Calculations on Ra2BaI3F3 (P4/nmm) with HSE06 yield a computed E_gap of 5.2 eV.

Calculations on Ag1 Bi1 S3 Sn1 (Pmn2₁, no. 31) with HSE06 yield a computed E_gap of 1.3 eV.

With HSE06, we obtain for Bi2 Mo1 O6 (Fmm2, no. 42) a computed E_gap of 3.8 eV. Experiment gives Bi2 Mo1 O6 (orthorhombic Aurivillius (gamma), Pca21) a band gap of 2.48 eV (powder, UV-vis diffuse reflectance).

Calculations on Cs2 H6 Na1 Y1 (Fm-3m, no. 225) with r2SCAN+rVV10 yield a computed E_gap of 3.2 eV.

Calculations on ZnCl2 (Pna21) with rev-vdW-DF2 yield a computed E_gap of 3.8 eV.

With r2SCAN+U, we obtain for F5 Ni2 (Cmmm, no. 65) a computed E_gap of 0.0 eV.

With HSE06, we obtain for Ca1 Rb2 S2 (Ibam, no. 72) a computed E_gap of 3.5 eV.

Calculations on Ge1 I1 O6 Rb1 (P312, no. 149) with r²SCAN yield a computed E_gap of 3.5 eV.

With HSE06, we obtain for Ge1 Nb2 O6 (Cc, no. 9) a computed E_gap of 2.7 eV.

With an optimally tuned hybrid with spin-orbit coupling, we obtain for La1 O4 Rb5 (Pmmn, no. 59) a computed E_gap of 3.8 eV.

With PBEsol, we obtain for SrMg3Tl (P4/nmm) a computed E_gap of 0.0 eV.

Calculations on Ac1 Pt1 Sb1 (F-43m, no. 216) with HSE06 yield a computed E_gap of 0.0 eV.

Calculations on yttrium orthovanadate (I4₁/amd, no. 141) with HSE06 yield a computed E_gap of 4.5 eV. When YVO4 (I41/amd) is measured, the band gap is 3.8 eV.

With r²SCAN, we obtain for Dy1 Na1 O6 Ti2 (P2₁/m, no. 11) (remark: 4f levels left out) a computed E_gap of 3.0 eV.

With r²SCAN, we obtain for B2 Co2 Mg1 (I4/mmm, no. 139) a computed E_gap of 0.0 eV.

Calculations on Sr2Ca2SnS5 (C2/m) with HSE06 yield a computed E_gap of 2.2 eV.

With DD-r2SCANH with spin-orbit coupling, we obtain for AgC2O2 (C2/m) a computed E_gap of 3.2 eV.

Calculations on B2 C4 La1 (Pmma, no. 51) with r²SCAN yield a computed E_gap of 0.0 eV.

Calculations on Cs2AgSb (Cmcm) with r2SCAN+rVV10 yield a computed E_gap of 1.4 eV.

Calculations on Ca1 Hg6 Zr1 (Fm-3m, no. 225) with PBEsol yield a computed E_gap of 0.0 eV.

Calculations on half-Heusler ZrIrAs (F-43m) with HSE06 yield a computed E_gap of 1.1 eV.

With r2SCAN+rVV10, we obtain for Hf1 Ra1 S3 (Pnma, no. 62) a computed E_gap of 1.3 eV.

With PBEsol, we obtain for CdIn3Sb4 (P-43m) a computed E_gap of 0.0 eV.

Calculations on K2ThWO6 (Fm-3m) with HSE06 yield a computed E_gap of 3.9 eV.